Computed values

Calculations on monoclinic ordered GeS0.25Se0.75 [Pm] (biaxial ε∥ = +2.4%, (001) plane) with HSE06@PBE yield a calculated minimum direct band gap of 1.564 eV. With PBEsol, we obtain for cubic ordered In0.75Ga0.25P [P-43m] (with the lattice vectors of In3GaAs4) a bulk modulus B of 40 GPa. Calculations on orthorhombic ordered In0.75Ga0.25P0.25As0.75 [Pmm2] with WC yield an E_f of -0.21 eV/atom. As measured, Ir (Fm-3m) has a shear modulus of 210 GPa (fcc, 293 K), a Young's modulus of 517 GPa (polycrystal, annealed), a C11 of 580 GPa (single crystal, 300 K) and a C12 of 249 GPa (fcc). With PBE, we obtain for Ir a density of electronic states g(E) within roughly 0.2 eV on either side of the Fermi level of 0.966 states/eV per atom, a mean Fermi velocity ⟨vF⟩ of 7.552 10⁵ m/s, a Voigt–Reuss–Hill shear modulus of 219.5 GPa, an E_VRH of 544.5 GPa, an elastic constant C11 of 584.6 GPa and an elastic constant C12 of 232.3 GPa. Calculations on SiC [P-6m2] with PBE (remark: doubtful: it includes the strain energy of another functional's geometry) yield a total energy with respect to the R3m structure of 1305 meV per atom. Calculations on orthorhombic HfTiN [Pmn21] with PBEsol yield a density of electronic states g(E) within roughly 0.2 eV on either side of the Fermi level of 0.459 states/eV per atom. Calculations on In3Al4P3As4 [R3m] with PBEsol yield a lattice parameter a of 4.074 Å, a cell parameter along the c axis of 70.03 Å, a crystal density of 4.182 g/cc, a ⟨dNN⟩ of 2.479 Å, a minimum first-shell distance around Al of 2.444 Å and a d_max from Al to its first coordination shell of 2.482 Å. Calculations on orthorhombic HfGe2SiO8 [Pmmm] with LDA yield a V/N of 9.7 Å³/atom. With PBEsol, we obtain for TaReMoP3 [Amm2] a crystal density of 10.63 g/cc, a ⟨dNN⟩ of 2.450 Å, a lattice parameter a of 3.185 Å, a lattice parameter b of 3.242 Å, a cell parameter along the c axis of 16.82 Å and an avg. NN distance at the Re site (6 neighbors) of 2.445 Å. Calculations on orthorhombic ordered Ba0.5Sr0.5ZrO3 [Pmm2] (under uniaxial strain of +1.5% in the [001] direction) with PBEsol0 yield a calculated Eg of 5.58 eV. Calculations on IrCoNi2Si4 [Pm] (+1.2% biaxial strain in the (001) plane) with PBEsol yield a calculated Eg of 0.00 eV. In experiments on unstrained CdS (phase not stated), the density is 4.82 g/cm³ (single crystal, hexagonal, class 6mm). Calculations on hexagonal CdS [P63mc] (biaxial ε∥ = +0.5%, (10-10) plane) with PBE yield a cell parameter along the c axis of 13.76 Å, a crystal density of 4.574 g/cc, a ⟨dNN⟩ of 2.570 Å, a minimum first-shell distance around Cd of 2.570 Å, a d_max from Cd to its first coordination shell of 2.577 Å and a strain along the (10-10) plane normal of -0.514 %. With LDA, we obtain for vacancy-ordered double perovskite Cs2SnCl6 [Fm-3m] (+1.6% uniaxial strain along [001]) a CBM effective mass of 0.43 m_0. Calculations on a 2D form of MoVS4 with RPBE yield a calculated Eg of 0.00 eV. Calculations on PbSnSbCl [R3m] (+2% biaxial strain in the (0001) plane, other dimensions held) with PBEsol (remark: without LO-TO splitting) yield a highest phonon wavenumber at q = 0 (without LO–TO splitting) of 125 cm-1. In experiments on InP (P63mc), the band gap is 1.42 eV (nanostructure, 300 K, photoluminescence). Calculations on WZ InP with HSE03 yield a calculated Eg of 1.15 eV.